Calculations on HgGa₂S₂Se₂ (C2, no. 5) (+4.5% shear strain between [100] and [010]) with DFT-HSE06 yield a theoretical smallest direct gap of 2.116 eV.
With evGW0@PBEsol, we obtain for Al₂B₃N₅ (R3m, no. 160) (at 5 GPa) a theoretical smallest direct gap of 5.345 eV.
Calculations on GaAl₅Sb₃As₃ (P3m1, no. 156) with DFT-HSE06 yield a theoretical smallest direct gap of 0.556 eV.
With DFT-PBEsol, we obtain for the cesium sodium gold bromide CsNa₂Au₃Br₆ (C2/m, no. 12) a theoretical smallest direct gap of 2.991 eV.
Calculations on SrSn₂Br₅Cl (Cm, no. 8) with B1WC yield a theoretical smallest direct gap of 3.530 eV.
Calculations on the gallium aluminum nitride GaAlN₂ (R3̄m, no. 166) (at 12 GPa) with DFT-HSE06 yield a theoretical smallest direct gap of 4.740 eV.
Calculations on the rubidium indium scandium sulfide Rb₂InScS₄ (P3̄m1, no. 164) with DFT-HSE06 yield a theoretical smallest direct gap of 3.212 eV.
Calculations on HgCdSSe (P6₃mc, no. 186) (on the lattice of HgZnSSe) with N12-SX yield a theoretical smallest direct gap of 0.988 eV.
With DFT-HSE06, we obtain for CsH2I (Pmmn) (+0.8% biaxial strain in the (001) plane) a theoretical smallest direct gap of 5.498 eV.
Calculations on the hafnium platinum oxide HfPt₂O₆ (P3̄1m, no. 162) with B3LYP yield a theoretical smallest direct gap of 3.628 eV.
Calculations on the rubidium potassium cadmium antimonide Rb₂K₂CdSb₂ (R3̄m, no. 166) with DFT-HSE06 yield a theoretical smallest direct gap of 1.410 eV.
With DFT-HSE06, we obtain for the strontium zirconium lead oxide Sr₄Zr₃PbO₁₂ (Im3̄m, no. 229) a theoretical smallest direct gap of 4.418 eV.
Calculations on the magnesium cadmium oxide Mg₂CdO₃ (P3̄m1, no. 164) (-1.6% biaxial strain in the (10-10) plane) with DFT-r2SCAN yield a theoretical smallest direct gap of 2.948 eV.
With DD-PBE0, we obtain for Sr₂CaO₂ClBr (I4mm, no. 107) a theoretical smallest direct gap of 5.808 eV.
With DFT-HSE06, we obtain for Al6PAs5 (C222) (-1.5% biaxial strain in the (001) plane) a theoretical smallest direct gap of 2.139 eV.
Calculations on ilmenite-type CuVO₃ (R3̄, no. 148) with DFT-PBEsol yield a theoretical smallest direct gap of 0.693 eV.
Experimentally, In2Ge2O7 (C2/m) at ambient pressure has a band gap of 4.43 eV. Calculations on indium digermanate (C2/m, no. 12) (at 12 GPa) with DFT-HSE06 yield a theoretical smallest direct gap of 4.459 eV.
Measurements on BiSeBr (Pnma) find a smallest direct gap of 1.54 eV (film, room-temperature photoluminescence peak). Calculations on BiSeBr (P63mc) with RS-DDH+SOC yield a theoretical smallest direct gap of 1.205 eV.
With AM05, we obtain for double perovskite strontium aluminum tantalate (at 10 GPa) a theoretical smallest direct gap of 3.692 eV.
Calculations on Hg₃NBr₃ (Pm, no. 6) with AM05 yield a theoretical smallest direct gap of 0.555 eV.
Experiment gives Al0.5In0.5P (alloy, F-43m) a smallest direct gap of 2.69 eV (film, 5 K). Calculations on InAlP2 (P-4m2) (-1.5% biaxial strain in the (100) plane) with r²SCANh yield a theoretical smallest direct gap of 2.062 eV.
As measured, unstrained GaS (P63/mmc) has a smallest direct gap of 2.83 eV (single crystal, 298 K, E0 reflection peak at zone centre, possibly excitonic, same for both polarizations). With HSE06+D3(BJ), we obtain for beta-GaS (P63/mmc) (-2.25% uniaxial strain along [0001]) a theoretical smallest direct gap of 2.576 eV.
With mBJ, we obtain for Cs2TlVSe4 (I-42m) (at 1 GPa) a theoretical smallest direct gap of 1.810 eV.
Calculations on Li3AsO4 (I-42m) with DSH yield a theoretical smallest direct gap of 9.152 eV.